Simulation summary

* La2NiTiO6 [P21/m]: r2SCAN+U largest site-resolved magnetic moment 1.67 Bohr magnetons, μ0M 0.00 T, energy gain of the FM state over the most stable alternative spin configuration -30 meV per magnetic atom [experiment: La2NiTiO6 (P21/c): ordered moment = 2.05 μB (for Ni, 1.5 K, neutron powder diffraction)]
* monoclinic O10Ru3Sr2 [C2, No. 5]: r2SCAN meta-GGA largest site-resolved magnetic moment 1.45 Bohr magnetons, μ0M 0.00 T, energy gain of the FM state over the most stable alternative spin configuration -107 meV per magnetic atom
* MnFeSiO4 [Pnma]: r2SCAN+U largest site-resolved magnetic moment 4.22 Bohr magnetons, μ0M 0.00 T, energy gain of the FM state over the most stable alternative spin configuration -18 meV per magnetic atom
* orthorhombic CoDySn [Pnma, No. 62]: r2SCAN meta-GGA (remark: 4f moments left out) largest site-resolved magnetic moment 1.62 Bohr magnetons, μ0M 0.00 T, absolute value of the spin polarization at EF 0.00 %, energy gain of the FM state over the most stable alternative spin configuration -60 meV per magnetic atom
* Ag6InF12 [R-3]: r2SCAN meta-GGA largest site-resolved magnetic moment 0.32 Bohr magnetons, μ0M 0.12 T, energy gain of the FM state over the most stable alternative spin configuration 3 meV per magnetic atom
* tetragonal Ba2Fe2O5 [P4/mmm, No. 123]: r2SCAN+U largest site-resolved magnetic moment 3.72 Bohr magnetons, μ0M 0.00 T, energy gain of the FM state over the most stable alternative spin configuration -287 meV per magnetic atom [experiment: BaFeO2.5 (monoclinic vacancy-ordered perovskite, P21/c): ordered moment = 4.2 μB (for Fe, 300 K, neutron powder diffraction)]
* orthorhombic LaMn2O8Sr3 [Amm2, No. 38]: r2SCAN meta-GGA (remark: the magnetic order is undecided) largest site-resolved magnetic moment 2.97 Bohr magnetons, μ0M 0.44 T, absolute value of the spin polarization at EF 100 %, energy gain of the FM state over the most stable alternative spin configuration 1 meV per magnetic atom
* Fe2AlB2 [Cmmm]: r2SCAN meta-GGA largest site-resolved magnetic moment 1.56 Bohr magnetons, μ0M 0.77 T, absolute value of the spin polarization at EF 77 %, energy gain of the FM state over the most stable alternative spin configuration 15 meV per magnetic atom [experiment: ordered moment = 1.22 μB (for Fe, 5 K, SQUID saturation magnetization per Fe atom), saturation moment per atom = 0.5 μB (orthorhombic AlFe2B2 type, powder, SQUID magnetometry)]
* hexagonal In3Y5 [P63/mcm, No. 193]: r2SCAN meta-GGA (remark: the magnetic order is undecided) largest site-resolved magnetic moment 0.03 Bohr magnetons, μ0M 0.02 T, absolute value of the spin polarization at EF 13 %
* trigonal F6Ni2Sr [P-31m, No. 162]: r2SCAN meta-GGA (remark: the magnetic order is undecided) largest site-resolved magnetic moment 1.72 Bohr magnetons, μ0M 0.37 T, energy gain of the FM state over the most stable alternative spin configuration 0.0 meV per magnetic atom
* tetragonal Ca3La [P4/nmm, No. 129]: r2SCAN meta-GGA (remark: the magnetic order is undecided) largest site-resolved magnetic moment 0.14 Bohr magnetons, μ0M 0.01 T, absolute value of the spin polarization at EF 7 %, energy gain of the FM state over the most stable alternative spin configuration 4 meV per magnetic atom
* tetragonal CCr2LaSi2 [P4/mmm, No. 123]: r2SCAN meta-GGA largest site-resolved magnetic moment 1.54 Bohr magnetons, μ0M 0.00 T, absolute value of the spin polarization at EF 0.00 %, energy gain of the FM state over the most stable alternative spin configuration -11 meV per magnetic atom
* cubic Cl6MoNaRb2 [Fm-3m, No. 225]: HSE06 hybrid DFT largest site-resolved magnetic moment 2.07 Bohr magnetons, μ0M 0.00 T, energy gain of the FM state over the most stable alternative spin configuration -3 meV per magnetic atom
* tetragonal F4Mn3O2 [P42/mnm, No. 136]: r2SCAN+U largest site-resolved magnetic moment 4.25 Bohr magnetons, μ0M 0.00 T, energy gain of the FM state over the most stable alternative spin configuration -16 meV per magnetic atom
* AlTi2O5 [C2/m]: HSE06 hybrid DFT (remark: the magnetic order is undecided) largest site-resolved magnetic moment 0.63 Bohr magnetons, μ0M 0.00 T
* hexagonal BCo3GdZn [P6/mmm, No. 191]: r2SCAN meta-GGA largest site-resolved magnetic moment 7.24 Bohr magnetons, μ0M 0.73 T, absolute value of the spin polarization at EF 40 %, energy gain of the FM state over the most stable alternative spin configuration -55 meV per magnetic atom